We ran HSE06 on Zr2Ta2O9 [Pm, monoclinic] and found that its calculated band gap is 3.9 eV.
When Zn9Ga4Te11 [Cm, monoclinic] is calculated with r²SCAN, the volume per atom is 29 Å3/atom.
We ran r2SCAN+U on NiWO4 [P-1, triclinic] and found that its bulk modulus B is 138 GPa. Experiment gives NiWO4 (monoclinic wolframite, P2/c) a bulk modulus of 137 GPa (powder, high-pressure synchrotron XRD).
When ScOBr [Pnma] is calculated with HSE06, on the structure from r2SCAN+rVV10, the electronic contribution to the relative permittivity at the HSE06 level is 3.45.
We ran G₀W₀@HSE06 with spin-orbit coupling on TlAuS [Pmma] (start: HSE06) and found that its calculated band gap is 0.8 eV.
When Lu2MoO6 [P321] is calculated with HSE06, the calculated band gap is 3.6 eV.
We ran r2SCAN+D4 on Hf2Zr2AsN4Br2 [R-3m] and found that its net magnetic moment μ is 0.0 Bohr magnetons per atom.
We ran r²SCAN on the (001) surface plane of Mo4ReSi3 [I4/mcm, tetragonal] and found that its surface energy γ is 2.4 J/m².
We ran HSE06 on Zn2BeSe3 [Imm2, orthorhombic] and found that its calculated band gap is 3.2 eV.
When U8TiMo2Ru [Pmmm, orthorhombic] is calculated with LDA, the volume per atom is 17 Å3/atom.
When AgPt3O6 [Cmmm, orthorhombic] is calculated with r²SCAN (remark: the magnetic order is undecided), the largest atomic magnetic moment is 0.23 Bohr magnetons, the saturation magnetisation μ_0M_s is 0.06 T, the absolute spin polarisation at the Fermi level is 38 % and the min(E_non-FM) − E_FM is -1 meV per magnetic atom.
We ran GGA-PBEsol on the (0001) surface plane of ScMg9N2 [R3m, rhombohedral] and found that its surface energy γ is 0.7 J/m².
We ran HSE06 with spin-orbit coupling on TlBiO2 [R3m, rhombohedral] and found that its Rashba-like share of the spin pattern at the top of the valence band (HSE06 hybrid functional) is 61 %.
We ran GW (G₀W₀@r2SCAN) on Si4BC4P [R3m] and found that its calculated band gap is 1.1 eV.
We ran r²SCAN on ScSbO4 [Pnc2] and found that its volume per atom is 12 Å3/atom.
We ran HSE06 on Hf7TiO16 [P-1, triclinic] and found that its calculated band gap with SOC is 4.66 eV, its density is 9.48 g/cm^3 and its formation energy ΔE_cp relative to the most competing phases is 20 meV/atom.